Computed values

| crystal | symmetry | system | experimental value | theory | remark | volume [Å^3/atom] |
|---|---|---|---|---|---|---|
| HfRuSe4 | P4/mmm | - | - | SevenNet-0 (machine-learned potential) | - | 21 |
| H3LiPb | Pm-3m, cubic | - | - | DFT (PBE) | - | 11 |
| Li2NbO6Ta | R-3, rhombohedral | -0.75% uniaxial deformation along [0001] | - | SevenNet-l3i5 (machine-learned potential) | - | 11 |
| hexagonal perovskite rubidium nickel chloride | - | - | volume = 24.74 Å³/atom (diffraction) | DFT (PBE) | - | 26 |
| SSe2Te3Zn6 | P3m1, trigonal | - | - | Stillinger-Weber (force field) | - | 25 |
| Mg2CdHg2Te5 | I-4m2 | - | - | DFT-LDA | - | 33 |
| 1T-vanadium disulfide | P-3m1, trigonal | - | - | rVV10 | - | 18 |
| zinc metastannate | P2/c, monoclinic | -3% equibiaxial strain in (001) | - | r2SCAN meta-GGA | - | 11 |
| trigonal tellurium | - | -1% equibiaxial strain in (0001) | unstrained Te (P3121): volume = 34.00 Å³/atom (diffraction) | PBEsol+D3(BJ) | - | 31 |
| O5SeV | Pnma, orthorhombic | - | - | DFT (PBE) | - | 14 |
| C5Ge2Si5 | Cm, monoclinic | external pressure of 12 GPa | - | DFT (PBE) | doubtful: the cells may differ in a second way, such as a distortion that only some of them made, so their differences needn't come from the stated change | 12 |
| NaVMo2O8 | C2/c | - | - | PBE+U | - | 12 |
| TiW | Cmmm | -3% uniaxial strain along [010] | - | PET-MAD-S 1.6 (machine-learned potential) | - | 16 |
| rock-salt TiC | Fm-3m | - | volume = 10.13 Å³/atom (diffraction) | AM05 | - | 10 |
| AlAs2Ga2P | Imm2, orthorhombic | - | - | DFT-LDA | - | 22 |
| CsCu3O2 | P-3m1 | - | volume = 21.65 Å³/atom (diffraction) | PBE+U | - | 22 |
| SiSn | Cm, monoclinic | +2% equibiaxial strain in (010) | - | DFT (PBEsol) | - | 27 |
| Ga2Ge2Te5 | P-3m1, trigonal | - | - | rev-vdW-DF2 | - | 27 |
| copper thiophosphate | Pm, monoclinic | - | Cu3PS4 (Pmn21): volume = 17.52 Å³/atom (diffraction) | PET-OMAD-S (machine-learned potential) | - | 17 |
| Y2GaIn2As | Amm2 | at 1.5 GPa | - | DFT-LDA | - | 21 |
| AlGaIn2N4 | Pc, monoclinic | +0.8% equibiaxial strain in (001) | - | DFT (PBE) | - | 14 |
| BiFe3Ga | R-3m, rhombohedral | -0.8% equibiaxial strain in (0001) | - | DFT (PBE) | - | 15 |
| α-aluminum fluoride | R-3c, rhombohedral | - | volume = 10.90 Å³/atom (diffraction) | r2SCAN meta-GGA | - | 11 |
| CuMnSb | I-4m2, tetragonal | - | - | DFT (PBE) | - | 19 |